Calculated properties

TiTaNbCo (F-43m), at the lattice parameters of TiTaMoCo by rSCAN → near-Fermi-level density of states (DOS, window half-width ≈ 0.2 eV) 0.864 states/eV per atom, average vF 2.939 10⁵ m/s, spin polarisation near the Fermi level -27.58 %, largest single-site spin moment (m_max) 0.467 Bohr magnetons
Ag₆Si (P4/mmm) by BEEF-vdW → E_f 0.13 eV atom⁻¹
K₄CdAs₂ (R-3m) by BLYP+D3(BJ) → average volume per atom 36.0 Å³/atom [observed: volume = 38.42 Å³/atom (diffraction)]
Co4GeSi (P4/mmm) by LDA (remark: doubtful: it includes the strain energy of another functional's geometry) → E_f -0.12 eV atom⁻¹